Compound, Space group, System, experimental value, Functional, Remark, Result
ZnCdP4, Pc, +1.5% shear strain between [010] and [001], -, PET-OMat-S (machine-learned potential), -, energy relative to the unstrained structure 0.551 meV per atom; shear stress τ 0.518 GPa
yttrium oxide, #60, pressure: 5 GPa, -, r2SCAN, -, maximum first-shell Y–neighbour separation r_max 2.369 Å; relative change in volume ΔV/V0 -2.942 %
gallium(III) telluride, #109, -, "Ga2Te3 (F-43m): formation enthalpy -199 kJ/mol, or -0.4125 eV/atom (298 K, calorimetry)", GAM, doubtful: it includes the strain energy of another functional's geometry, heat of formation -0.29 eV per atom
Au1 Ta1, #59, -, -, MACE-MPA-0 (machine-learned potential), doubtful: it relaxed to a cell whose proportions differ from the given one's by over 8%, B0 203 GPa
Pt2CdCu, P4mm, on the lattice of Pt2AuCu, -, r2SCAN, -, avg. NN distance rNN 2.686 Å; average Cd-site bond length (12 nearest neighbors) 2.792 Å
Al2PSbO8, Cmmm, -, -, LDA, -, heat of formation -2.58 eV per atom
Al1 Cu1 Ru2, #99, constrained to the Ag₂CuAl lattice, -, PBEsol, -, mean density of states in a window of roughly ±0.2 eV centred on EF 0.507 states/eV per atom; mean Fermi velocity ⟨vF⟩ 2.053 10⁵ m/s; orientationally averaged unscreened plasma frequency 2.398 eV; intraband plasma frequency ωp (E ∥ ab) 2.665 eV; intraband plasma frequency ωp (E ∥ c) 1.746 eV; direction-averaged resistivity scaling figure of merit (ρ0λ) 35.93 10⁻¹⁶ Ω m²
C4 Co1 Hg1 N4 S1 Se3, #1, constrained to the CdHgC₄N₄Se₃S lattice, -, MACE-MPA-0 (machine-learned potential), -, lowest ω_opt(Γ) (< 0 if imaginary) 23.86 1/cm
Au2AgSn3In2, C222, on the lattice of Au2Ni3AgIn2, -, PBEsol, -, avg. NN distance rNN 2.727 Å; average Sn-site bond length (12 nearest neighbors) 2.779 Å
Au2 Cu1 Pt1, #65, -, -, HSE06, -, lowest ω_opt(Γ) (< 0 if imaginary) 45.47 1/cm
BaAl2O4, P6322, -0.75% uniaxial strain along [1-100], unstrained BaAl2O4 (P6322): volume 14.82 Å³/atom (diffraction), r2SCAN, -, atomic volume 14.8 Å3/atom
Pd1 Rh1 Sc2, #123, -, -, PET-OMAD-S (machine-learned potential), -, single-crystal elastic constant C44 53.02 GPa; VRH Poisson's ratio 0.356; longitudinal sound speed in the polycrystalline material 4.901 km/s; transverse wave speed cT in a polycrystalline solid 2.314 km/s; elastic Debye temperature θD 303.0 K
Pb5 Se4 Te1, #166, -, -, PET-MAD-S 1.6 (machine-learned potential), -, atomic volume 30.7 Å3/atom
Ca1 Ru2 S6, #162, -, -, PBEsol+DMFT, -, maximum PM-phase persistent d-shell moment 0.042 μ_B; instantaneous d-shell moment (maximum over sites) 1.335 μ_B
O4 Si3, #55, -, -, r2SCAN, -, mean density of states in a window of roughly ±0.4 eV centred on EF 0.076 states/eV per atom
Be1 Te2 Zn1, #160, +3% biaxial strain parallel to (0001), -, PET-OMAD-S (machine-learned potential), -, average lattice thermal conductivity at room temperature 18.58 W/(m K); phonon thermal conductivity perpendicular to the c-axis at room temperature 19.13 W/(m K); c-axis component of the lattice thermal conductivity tensor at room temperature 17.47 W/(m K); average lattice thermal conductivity of the isotopically pure crystal at room temperature 19.95 W/(m K)